DFT results

compound & symmetry & case & method & remark & result & measured \\
\hline
Sr2Au6Zn3 & R-3c & neutral Sr vacancy, 44-atom cell, from the pure elements & DFT-HSE06 & doubtful: it includes the strain energy of another functional's geometry & formation energy 3.20 eV & - \\
rhombohedral SnPdNi$_3$Ag & R3m & - & PET-OMat-S (machine-learned potential) & doubtful: the cell and its end members may not have kept one structure & energy of mixing from AgNi4Sn and AgPd4Sn in the F-43m structure 4.694 meV/atom & - \\
(010) orthorhombic chromia surface & Immm & film thickness 3.9 Å & DFT-r2SCAN & not the ground state & electron affinity 3.58 eV & Cr2O3 (R-3c): electron affinity = 3.93 eV \\
(010) orthorhombic InScN$_2$ surface & Pmc2$_1$ & film thickness 18.3 Å & DFT-HSE06 & - & surface energy 1.39 J/m2 & - \\
(110) cubic SnZnCa surface & F-43m & film thickness 4.7 Å & DFT-PBEsol & - & work function 2.99 eV & - \\
PbB2O3F2 & P31m & sheet, 1 layer & DFT-PBEsol & doubtful & ionization energy 10.78 eV & - \\
cubic V$_2$Ti & Fd-3m & tungsten replacing titanium (W$_{Ti}$), sublattice concentration 1/8 & WC & - & density of states within about 0.4 eV of the Fermi level 2.006 states/eV per atom & - \\
(110) tetragonal AgY$_5$ surface & P4/mmm & film thickness 7.5 Å & MS-PBEl & doubtful: it includes the strain energy of another functional's geometry & surface energy 0.93 J/m2 & - \\
MgCdTeSe & Cc & - & DFT-r2SCAN & - & transverse speed of sound in a polycrystal 1.803 km/s; elastic Debye temperature 192.4 K & - \\
monoclinic MoWS$_4$ & Pc & - & HSE06+D3 & - & computed band gap 1.64 eV & MoWS4 (alloy, P63/mmc): band gap = 1.4 eV (photoluminescence at ambient conditions) \\
tetragonal PdLa$_2$O$_2$ & I4/mmm & - & DFT-PBEsol & - & hole mass (harmonic mean over directions) 0.205 m_e; shear modulus (Hill average) 23.39 GPa; Young's modulus (Hill average) 62.73 GPa; elastic constant C11 133.0 GPa; elastic constant C12 43.58 GPa & - \\
In2GaN3 & P31m & neutral In vacancy (site 2 of 2), 36-atom cell & PBEsol+SOC & doubtful: the moment doesn't fit the electron count, so bands are partly filled on this k-mesh & net spin moment of the cell 2.856 μB; largest spin moment on one atom 0.437 μB; largest orbital moment on one atom, in size 0.000 μB & - \\
orthorhombic GaIn$_2$Rh$_2$La$_3$ & Amm2 & - & SevenNet-0 (machine-learned potential) & - & transverse speed of sound in a polycrystal 1.360 km/s; elastic Debye temperature 155.7 K & - \\
monoclinic Ni$_4$PtCoFe$_6$ & Cm & neutral vacant iron site (VFe) (site 6 of 6), supercell size: 36 atoms, reference: pure elements & DFT-PBEsol & - & formation energy 1.98 eV & - \\
Ag2Al2Se3S & C2 & - & WC & doubtful: it includes the strain energy of another functional's geometry & formation energy -0.63 eV/atom & - \\
In4GaP5 & I-4 & (100) surface, 13.7 Å film & DFT-HSE06 & - & computed smallest direct gap 1.728 eV & bulk Ga0.2In0.8P (alloy, F-43m): band gap = 1.54 eV (single crystal, 300 K, direct, absorption) \\